Formula	Space group	System	Theory	Remark	Result	measured
Ga4AlP2As3	P1	neutral Ga vacancy (site 3 of 4), 30-atom cell	PBEsol	-	calculated width of the largest electronic gap close to EF 0.951 eV; calculated HOMO-LUMO energy gap ΔEHL 0.000 eV	-
MgScNO	P4/mmm	yttrium replacing scandium, sublattice concentration 1/8	LDA	-	calculated width of the largest electronic gap close to EF 0.760 eV; calculated HOMO-LUMO energy gap ΔEHL 0.760 eV	-
Ba3SnS4	Pmm2	-	SCAN0	-	calculated width of the largest electronic gap close to EF 2.093 eV; calculated HOMO-LUMO energy gap ΔEHL 2.093 eV	-
zinc metasilicate ilmenite	-	indium replacing silicon, sublattice concentration 1/8	DD-RSH-CAM	-	calculated width of the largest electronic gap close to EF 5.361 eV; calculated HOMO-LUMO energy gap ΔEHL 0.000 eV; total spin magnetic moment of the cell 1 μ_B; largest atomic spin magnetic moment 0.161 μ_B	-
InGaSeTe	-	I substituting for Se in a sheet, 1 in 9	r2SCAN+D3(BJ)-ATM	-	calculated width of the largest electronic gap close to EF 0.895 eV; calculated HOMO-LUMO energy gap ΔEHL 0.000 eV	-
Ga2Al4P3As3	P3m1	mercury replacing aluminum (site 4 of 4), sublattice concentration 1/16	HSE06	-	calculated width of the largest electronic gap close to EF 1.812 eV; calculated HOMO-LUMO energy gap ΔEHL 0.000 eV	-
MgHg3Te4	Pmn2_1	neutral missing tellurium atom (site 2 of 3), periodic cell with 32 atoms	HISS	-	calculated width of the largest electronic gap close to EF 1.523 eV; calculated HOMO-LUMO energy gap ΔEHL 1.523 eV	-
Ga7As2Sb5	Cm	-	ωB97X	-	calculated width of the largest electronic gap close to EF 4.017 eV; calculated HOMO-LUMO energy gap ΔEHL 4.017 eV	-
SiTe2	-	Sn substituting for Si in a sheet, 1 in 8	TM	-	calculated width of the largest electronic gap close to EF 1.442 eV; calculated HOMO-LUMO energy gap ΔEHL 1.442 eV	-
strontium orthogermanate (Sr2GeO4)	P2_1/c	-	LC-ωPBE	-	calculated width of the largest electronic gap close to EF 11.14 eV; calculated HOMO-LUMO energy gap ΔEHL 11.14 eV	-
CuIrGeS4	Imma	neutral missing germanium atom, periodic cell with 28 atoms	HSE06	-	calculated width of the largest electronic gap close to EF 0.347 eV; calculated HOMO-LUMO energy gap ΔEHL 0.000 eV	-
ScGa4Al3N8	Cm	neutral gallium-on-aluminum antisite (site 2 of 3), periodic cell with 32 atoms	HSE06	-	calculated width of the largest electronic gap close to EF 3.920 eV; calculated HOMO-LUMO energy gap ΔEHL 3.920 eV	-
InGa3Al2N6	C2	Si substituting for N (site 1 of 3), 1 in 18	r2SCAN+D3(BJ)	-	calculated width of the largest electronic gap close to EF 0.669 eV; calculated HOMO-LUMO energy gap ΔEHL 0.560 eV	-
Rb2Se2O7	C2/c	N substituting for O (site 1 of 4), 1 in 28	HSE06	-	calculated width of the largest electronic gap close to EF 2.937 eV; calculated HOMO-LUMO energy gap ΔEHL 2.937 eV; total spin magnetic moment of the cell 1 μ_B; largest atomic spin magnetic moment 0.705 μ_B	-
VCdI4	-	neutral vanadium-on-iodine antisite (next to 1 Cd and 2 V) in a sheet, periodic cell with 36 atoms	HSE06	-	calculated width of the largest electronic gap close to EF 1.750 eV; calculated HOMO-LUMO energy gap ΔEHL 1.750 eV; total spin magnetic moment of the cell 20 μ_B; largest atomic spin magnetic moment 2.822 μ_B	-
rutile (titanium dioxide)	-	bromine replacing oxygen, x_Br = 12.5%	BLYP	doubtful: the moment doesn't fit the electron count, so bands are partly filled on this k-mesh	calculated width of the largest electronic gap close to EF 0.780 eV; calculated HOMO-LUMO energy gap ΔEHL 0.000 eV	undoped TiO2 (rutile, P42/mnm): band gap 3.0 eV (bulk)
NaNiAsO4	R-3	molybdenum replacing arsenic, sublattice concentration 1/6	PBEsol	-	calculated width of the largest electronic gap close to EF 0.653 eV; calculated HOMO-LUMO energy gap ΔEHL 0.000 eV	-
Cd2HgZnTe4	Amm2	-	DD-r2SCANH	-	calculated width of the largest electronic gap close to EF 1.243 eV; calculated HOMO-LUMO energy gap ΔEHL 1.243 eV	-
Fr2ZnSe2	Ibam	gallium replacing zinc, sublattice concentration 1/6	B1WC	-	calculated width of the largest electronic gap close to EF 1.747 eV; calculated HOMO-LUMO energy gap ΔEHL 0.000 eV	-
CaCo2P2	P3221	-	HSE06	doubtful: the k-points may have missed a band edge, or a crossing of bands	calculated width of the largest electronic gap close to EF 0.775 eV; calculated HOMO-LUMO energy gap ΔEHL 0.775 eV	-
Mg3Ga2SnO8	Cm	neutral tin self-interstitial, periodic cell with 28 atoms	GW (G0W0@r2SCAN)	-	calculated width of the largest electronic gap close to EF 2.139 eV; calculated HOMO-LUMO energy gap ΔEHL 2.139 eV	-
RbK2Cu3As2	R-3m	-	optB88-vdW	-	calculated width of the largest electronic gap close to EF 1.354 eV; calculated HOMO-LUMO energy gap ΔEHL 1.354 eV	-
Zn2SnGeAs4	I-4	-	OFR2	-	calculated width of the largest electronic gap close to EF 0.221 eV; calculated HOMO-LUMO energy gap ΔEHL 0.221 eV	-
KH3Cu2P2O8F2	C2/m	-	r2SCAN+D3(BJ)	-	calculated width of the largest electronic gap close to EF 2.595 eV; calculated HOMO-LUMO energy gap ΔEHL 1.151 eV	-
Ga7AlSe6S2	P3m1	-	SCAN0	-	calculated width of the largest electronic gap close to EF 2.644 eV; calculated HOMO-LUMO energy gap ΔEHL 2.644 eV	-
YScAs2O8	I-4m2	-	HSE06	-	calculated width of the largest electronic gap close to EF 5.939 eV; calculated HOMO-LUMO energy gap ΔEHL 5.939 eV	-
eulytine (bismuth orthosilicate)	-	-	HSE06	-	calculated width of the largest electronic gap close to EF 5.334 eV; calculated HOMO-LUMO energy gap ΔEHL 5.334 eV	optical gap 4.35 eV (single crystal, transmission cut-off wavelength)
GaAl2N3	P31m	phosphorus replacing nitrogen (next to 2 Al and 2 Ga), sublattice concentration 1/18	mBJ	-	calculated width of the largest electronic gap close to EF 3.604 eV; calculated HOMO-LUMO energy gap ΔEHL 3.604 eV	GaAl2N3 (alloy, P63mc): band gap 4.87 eV (film, optical transmittance and reflectance)
LiH2OCl	Pmma	phosphorus replacing oxygen, sublattice concentration 1/8	HSE06	doubtful	calculated width of the largest electronic gap close to EF 2.739 eV	-
Mg3Zn5S5Se3	P3m1	arsenic replacing selenium (site 3 of 3), sublattice concentration 1/12	HSE06	-	calculated width of the largest electronic gap close to EF 2.121 eV; calculated HOMO-LUMO energy gap ΔEHL 0.000 eV	-
W2Mo2S5Te3	Pm	I substituting for Te (site 1 of 3), 1 in 6	optB88-vdW	-	calculated width of the largest electronic gap close to EF 0.407 eV; calculated HOMO-LUMO energy gap ΔEHL 0.000 eV	-
RaS2	C2/c	Se substituting for S, 1 in 16	r2SCAN+rVV10	-	calculated width of the largest electronic gap close to EF 1.878 eV; calculated HOMO-LUMO energy gap ΔEHL 1.878 eV	-